How well do first-principles methods describe TbMn6Sn6 (P6/mmm)?

Volume: calculated: DFT (r2SCAN) 19.69 Å³/atom; DFT-PBE 17.82 Å³/atom | expt.: 18.38 Å³/atom (diffraction)
Lattice constant c: calculated: DFT-PBE 8.989 Å | expt.: 9.02 Å (295 K, powder X-ray diffraction); 9.023 Å (HfFe6Ge6-type hexagonal, 300 K, powder XRD); 9.022 Å (hexagonal HfFe6Ge6 type, single crystal, single-crystal X-ray diffraction)
Lattice constant a: calculated: DFT-PBE 5.455 Å | expt.: 5.531 Å; 5.53 Å (hexagonal HfFe6Ge6 type, single crystal, single-crystal X-ray diffraction)